Simulation summary

## La<sub>4</sub>SeS<sub>3</sub>Po<sub>2</sub> [Cm]
r²SCAN results
ε(0): 16.0

## K2NiF4-type strontium orthotitanate, +3.6% [110]/[001] shear strain
r²SCAN results
ε(0): 59.4
experimental value: unstrained Sr2TiO4 (Ruddlesden-Popper n=1, I4/mmm): static permittivity = 37.4 (ceramic, 300 K, dielectric measurement)

## LaPbSbO<sub>6</sub> [P312], (11-20) in-plane biaxial strain of +1%
GGA-PBEsol results
ε(0): 16.5

## SrTaNO<sub>2</sub> [P4mm]
r²SCAN results
ε(0): 32.9
experimental value: SrTaNO2 (alloy, I4/mcm): static permittivity = 80 (film, capacitance)